- Tl3TaTe4 [#217]: DFT-PBEsol (remark: without LO-TO splitting) highest zone-center phonon frequency 219 cm⁻¹
- Cd3Be4S6Se [#160]: DFT-PBEsol (remark: without LO-TO splitting) highest zone-center phonon frequency 636 cm⁻¹
- MgZrNi2 [#38]: SevenNet-l3i5 (machine-learned potential) (remark: without LO-TO splitting) highest zone-center phonon frequency 268 cm⁻¹
- Al7P3As2Sb2 [#160]: PET-OMat-S (machine-learned potential) (remark: without LO-TO splitting) highest zone-center phonon frequency 432 cm⁻¹
- tetragonal lead(II) titanate [#99], ε_biax = +2% in the (100) plane: DFT-PBEsol (remark: without LO-TO splitting) highest zone-center phonon frequency 703 cm⁻¹ [measured: unstrained PbTiO3 (tetragonal, P4mm): highest zone-centre phonon 794 cm⁻¹ (single crystal, A1(LO3) mode, Raman)]
- HgZn3S2Se2 [#156]: PET-OMAD-S (machine-learned potential) (remark: without LO-TO splitting) highest zone-center phonon frequency 326 cm⁻¹
- HfSSe [#156], ε_biax = -1% in the (0001) plane: PET-OMAD-S+D3(BJ) (machine-learned potential) (remark: without LO-TO splitting) highest zone-center phonon frequency 329 cm⁻¹
- Co2NiGe3 [C2/m]: DFT-r2SCAN (remark: doubtful: it relaxed to a cell whose proportions differ from the given one's by over 8%; without LO-TO splitting) highest zone-center phonon frequency 295 cm⁻¹
- In4HgSeTe2 [P2/m]: DFT-PBEsol (remark: without LO-TO splitting) highest zone-center phonon frequency 125 cm⁻¹
- γ-dinickel orthosilicate, ε_biax = -1.5% in the (111) plane: PET-OMat-S (machine-learned potential) (remark: without LO-TO splitting) highest zone-center phonon frequency 824 cm⁻¹ [measured: unstrained Ni2SiO4 (spinel, Fd-3m): highest zone-centre phonon 849 cm⁻¹ (Raman)]
- Be2CdZn2S5 [R3m], at 12 GPa: DFT-r2SCAN (remark: without LO-TO splitting) highest zone-center phonon frequency 700 cm⁻¹
- CaRhMnSi2 [#119]: DFT-PBEsol (remark: without LO-TO splitting) highest zone-center phonon frequency 365 cm⁻¹
- Ni3Si [Pm-3m], -1% uniaxial strain along [110]: GFN1-xTB (tight binding) (remark: without LO-TO splitting) highest zone-center phonon frequency 162 cm⁻¹
- ZnPb5Se6 [#12]: MACE-MPA-0 (machine-learned potential) (remark: without LO-TO splitting) highest zone-center phonon frequency 150 cm⁻¹
- Zr3TaC [#221]: DFT-r2SCAN (remark: without LO-TO splitting) highest zone-center phonon frequency 513 cm⁻¹
- 8H-zinc monosulfide, -3.6% (10-10) biaxial strain, out-of-plane dimension fixed: HISS (remark: without LO-TO splitting) highest zone-center phonon frequency 385 cm⁻¹ [measured: unstrained ZnS (F-43m): highest zone-centre phonon 277 cm⁻¹ (Raman scattering at room temperature)]